Calculated properties

Cs2(UO2)2(SeO4)3 (P-421m)
functional: DFT (r2SCAN)
calculated least direct gap: 2.75 eV
calculated band gap with spin-orbit coupling: 2.50 eV

lacunar spinel GaV4Se8 (F-43m)
functional: hybrid DFT (HSE06)
calculated least direct gap: 1.07 eV
expt.: band gap 0.17 eV (cubic lacunar spinel, single crystal, 300 K, infrared reflectivity)

monoclinic KBaTaS4 (P2_1/m)
functional: hybrid DFT (HSE06)
calculated least direct gap: 3.47 eV
calculated band gap with spin-orbit coupling: 3.47 eV
calculated least direct gap with spin-orbit coupling: 3.47 eV

tetragonal LaYMo2O8 (I-4)
functional: hybrid DFT (HSE06)
calculated least direct gap: 1.80 eV

orthorhombic NiPt3O6 (Cmmm)
functional: hybrid DFT (HSE06)
calculated least direct gap: 1.15 eV
calculated band gap with spin-orbit coupling: 1.03 eV

monoclinic Li4CoPoO6 (C2)
functional: hybrid DFT (HSE06)
calculated least direct gap: 2.00 eV
calculated band gap with spin-orbit coupling: 1.95 eV

rhombohedral TiSeS (R3m)
functional: hybrid DFT (HSE06)
calculated least direct gap: 0.67 eV
calculated band gap with spin-orbit coupling: 0.00 eV

monoclinic Ba2LaAg5O6 (C2/m)
functional: DFT (r2SCAN)
calculated least direct gap: 1.55 eV